First-principles data

LiAgB₂S₄ (I4̄, tetragonal)
functional: PET-MAD-S 1.6 (machine-learned potential)
cell volume per atom: 15.5 Å^3/atom

AgNCO (P21/m), at 4.5 GPa
functional: HSE06+D3
cell volume per atom: 13.1 Å^3/atom
lab value: AgNCO (P21/m) at ambient pressure: volume = 14.89 Å³/atom (diffraction)

PbLaBiZrO6 (R3)
functional: vdW-DF2
cell volume per atom: 17.4 Å^3/atom

Mn₆BSi₂ (P6̄2m, hexagonal), spins alternating (0001) planes
functional: SCAN
cell volume per atom: 11.1 Å^3/atom

Mg₃Hg₃Se₄Te₂ (P3m1, trigonal), at 1 GPa
functional: PBEsol
cell volume per atom: 29.0 Å^3/atom

Ta₄ZrC₄ (I4/m, tetragonal)
functional: r2SCAN
cell volume per atom: 12.7 Å^3/atom

MoSn₂S₂Se₄ (P3m1, trigonal), at 4.5 GPa
functional: r2SCAN+rVV10
cell volume per atom: 21.2 Å^3/atom

Sr₂Pt₄Si₃ (I4̄m2, tetragonal)
functional: r2SCAN
cell volume per atom: 19.5 Å^3/atom

La₂RhIn₄Pb₂ (I4/mmm, tetragonal)
functional: MACE-MPA-0 (machine-learned potential)
cell volume per atom: 27.5 Å^3/atom

33R-SiC (R3m), -2.4% biaxial strain in the (10-10) plane
functional: PET-OMAD-S (machine-learned potential)
cell volume per atom: 10.0 Å^3/atom
lab value: unstrained SiC (P3m1): volume = 10.35 Å³/atom (diffraction)

CaLa3Pt2Si2 (P-1)
functional: PET-MAD-S 1.6 (machine-learned potential)
cell volume per atom: 25.3 Å^3/atom

Pd₇Pb (Fm3̄m, cubic), at 8 GPa
functional: HSE06
cell volume per atom: 15.1 Å^3/atom

C₂Cl₄N₃P (Cmcm, orthorhombic), -3% uniaxial strain along [001]
functional: HSE06+D3
cell volume per atom: 20.0 Å^3/atom

SrPd₂GaP (I4mm, tetragonal)
functional: SevenNet-l3i5 (machine-learned potential)
cell volume per atom: 19.1 Å^3/atom

C3HITe3 (P21/c), at 4 GPa
functional: r2SCAN+D3(BJ)
cell volume per atom: 20.8 Å^3/atom

sodium cyanide (Cc, monoclinic), at 0.5 GPa
functional: LDA
cell volume per atom: 14.5 Å^3/atom